Computed values

## rhombohedral Ag2MoBr6 [R-3, #148], two-dimensional crystal, 1-layer
r2SCAN+rVV10 results
formation energy: -0.70 eV atom⁻¹

## orthorhombic AgInTe2 [Pna21, #33]
DFT (PBEsol) results
formation energy: -0.21 eV atom⁻¹
measured: AgInTe2 (I-42d): formation enthalpy -115 kJ/mol (at 298 K, by electromotive force measurements)

## Co2P2O7 [C2/m]
DFT (PBEsol) results
formation energy: -1.70 eV atom⁻¹

## monoclinic TiV6Mn2 [C2/m, #12]
hybrid DFT (HSE06) results
remark: doubtful: it includes the strain energy of another functional's geometry
formation energy: 0.18 eV atom⁻¹

## monoclinic Sc3In2AlN6 [P2/m, #10]
DFT (PBEsol) results
formation energy: -1.10 eV atom⁻¹

## orthorhombic CaRhZn2 [Cmcm, #63]
DFT (LDA) results
formation energy: -0.39 eV atom⁻¹

## trigonal Hf6CO2 [P-31m, #162]
DFT (r2SCAN) results
formation energy: -1.47 eV atom⁻¹

## orthorhombic TiCoSn [Pnma, #62]
DFT (PBEsol) results
formation energy: -0.40 eV atom⁻¹

## Ru2PO5 [I41/amd]
DFT (PBEsol) results
formation energy: -1.30 eV atom⁻¹

## monoclinic InGaTe3 [Cc, #9]
r2SCAN+SOC results
remark: doubtful: it includes the strain energy of another functional's geometry
formation energy: -0.42 eV atom⁻¹

## tetragonal CrAu8 [I4/mmm, #139]
DFT (PBEsol) results
formation energy: 0.04 eV atom⁻¹

## monoclinic SrLa2SnO6 [P21/c, #14]
DFT (LDA) results
remark: doubtful: it includes the strain energy of another functional's geometry
formation energy: -3.08 eV atom⁻¹

## ScIn2Ga3N6 [P3m1]
MACE-MPA-0 (machine-learned potential) results
formation energy: -0.47 eV atom⁻¹

## monoclinic ordered Hf0.4Zr0.6C [C2/m, #12]
DFT (r2SCAN) results
formation energy: -1.09 eV atom⁻¹

## orthorhombic CoNiSnSb [Pmma, #51]
r2SCAN-L results
remark: doubtful: it includes the strain energy of another functional's geometry
formation energy: -0.14 eV atom⁻¹

## CaRh2GeP [I4mm]
r2SCAN+D3(BJ) results
formation energy: -1.01 eV atom⁻¹

## InBiS [C2/m]
vdW-DF-cx results
remark: doubtful: it includes the strain energy of another functional's geometry
formation energy: -0.33 eV atom⁻¹

## tetragonal Sc4TiN5 [I4/mmm, #139]
hybrid DFT (HSE06) results
remark: doubtful: it includes the strain energy of another functional's geometry
formation energy: -2.03 eV atom⁻¹

## Zr2TiV6Mn3 [Immm]
MACE-MPA-0 (machine-learned potential) results
formation energy: -0.05 eV atom⁻¹

## PtCu [I41/amd]
DFT (PBEsol) results
formation energy: -0.08 eV atom⁻¹

## alpha-Ti2O3
DFT (r2SCAN) results
formation energy: -3.20 eV atom⁻¹
measured: formation enthalpy -1500 kJ/mol (298 K)

## trigonal ordered InTe0.5Se0.5 [P-3m1, #164], two-dimensional crystal, 1-layer
r2SCAN+D3(BJ) results
formation energy: -0.48 eV atom⁻¹

## monoclinic BaCdCu4O6 [C2/m, #12]
BLYP results
formation energy: -1.02 eV atom⁻¹

## orthorhombic LaBi2Sb2 [Cmcm, #63]
hybrid DFT (HSE06) results
remark: doubtful: it includes the strain energy of another functional's geometry
formation energy: -0.50 eV atom⁻¹